Compound; Symmetry; Case; Theory; Remark; Electron affinity [eV]; expt.
zinc-blende SiGe; F-43m; (110) surface, 13.8 Å film, hydrogen-capped; DFT-PBEsol; -; 3.59; -
PbPTe₃; -; As_P defect in a sheet, 1/6 substitution; HSE06@PBE; -; 3.96; -
BiSbSe₃; R3m, no. 160; two-dimensional (2D) nanosheet, 2-layer-thick film; DFT-HSE06; doubtful; 4.89; -
copper indium aluminum oxide (Cu₂InAlO₄); P3̄m1, no. 164; (101̄0) facet, 5.3 Å thick layer; DFT-PBEsol; -; 4.36; -
magnesium phosphide (112̄0) surface; P3̄m1, no. 164; 8.3 Å thick layer; DFT-PBEsol; -; 3.47; -
aluminum gallium nitride (Al₅GaN₆); P31m, no. 157; (101̄0) facet, 14.1 Å thick layer; PBE+D3; -; 2.90; -
Bi₄Sb₂Te₉; Cm, no. 8; two-dimensional (2D) nanosheet, 2-layer-thick film; PBE+D3(BJ); doubtful; 4.34; -
hexagonal cadmium telluride (112̄0) surface; -; 9.3 Å thick layer; PBE+D3(BJ); -; 3.85; CdTe (cubic, F-43m): electron affinity 4.28 eV
zirconium tin sulfide (ZrSn₂S₆); C2/m, no. 12; two-dimensional (2D) nanosheet, 1L; r2SCAN+D3(BJ); -; 5.61; -
tin disulfide (001) surface; Fd3̄m, no. 227; 7.9 Å thick layer; PBE0@PBE; -; 4.46; SnS2 (2H polytype, hexagonal layered, P-3m1): electron affinity 4.16 eV (single crystal, (001) face, 300 K, IPES and XPS secondary electron cut-off)
orthorhombic germanium selenide; -; two-dimensional (2D) nanosheet, 1L; DFT (LDA); -; 3.65; GeSe (Pnma): electron affinity 4.27 eV (ionisation energy less the band gap)
SnGeSe₄; P2/m, no. 10; two-dimensional (2D) nanosheet, 3-layer-thick film; r2SCAN+D3(BJ); -; 5.76; -
barium lanthanum niobium oxide (Ba₂LaNbO₆); C2/m, no. 12; (010) facet, 9.2 Å thick layer; AM05; -; 2.41; -
Sn₂SiGeS₈; -; two-dimensional (2D) nanosheet; DFT-PBE; -; 5.67; -
magnesium zinc oxide (MgZn₃O₄); P3m1, no. 156; (112̄0) facet, 4.9 Å thick layer; PBE+D3; -; 3.96; -
3R-CuYO₂ (112̄0) surface; -; 7.0 Å thick layer; DFT-PBEsol; -; 1.89; -
InAlSbAs; P3m1; (11-20) surface, 15.3 Å film; DFT-PBE; -; 4.28; -
indium gallium antimonide (InGaSb₂); P3m1, no. 156; (112̄0) facet, 6.8 Å thick layer; DFT-PBE; -; 4.32; -
aluminum indium selenide (AlIn₃Se₄); P1, no. 1; two-dimensional (2D) nanosheet, 2-layer-thick film; rVV10; doubtful; 4.23; -
Al₅P₃As₂; -; (100) thin film, approximately 8 Å thick, {110} in cubic notation; DFT-PBEsol; -; 4.33; -
LiAlS2; P3m1; (11-20) surface, 7.5 Å film; DFT-PBEsol; -; 3.50; -
indium gallium aluminum phosphide (InGaAlP₃); C222₁, no. 20; (110) facet, 15.9 Å thick layer; HSE06@PBE; -; 4.16; -
CaZn2Sb2; -; (10-11) film, about 14 Å thick, with Mg for the outermost Zn; DFT-PBE; -; 3.02; -
SrCaSTe (112̄0) surface; R3m, no. 160; 4.4 Å thick layer; DFT-PBE; -; 2.32; -
vacancy-ordered double perovskite Cs2SnCl6; Fm-3m; (110) surface, 3.7 Å film; DFT-r2SCAN; -; 3.61; -
wurtzite boron phosphide (112̄0) surface; -; 4.7 Å thick layer; DFT-r2SCAN; -; 5.55; -
cesium hexafluorobismuthate; -; (112̄0) thin film, thickness of about 8 Å, with substitution of the outermost F by H; HSE06@PBE; -; 4.07; -
BAs; P-6m2; sheet, 1 layer; DFT (LDA); -; 4.28; -
MoSSe; -; two-dimensional (2D) nanosheet; DFT-PBEsol; doubtful; 3.79; -
α-vanadium(V) oxide (010) surface; -; 11.5 Å thick layer; DFT-HSE06; -; 5.05; V2O5 (Pmmn): electron affinity 6.46 eV
SnSSe; C2/m; sheet, 2 layers; PBEsol+D3(BJ); -; 5.39; -
gallium selenide; -; two-dimensional (2D) nanosheet; HSE06@PBE; -; 3.37; -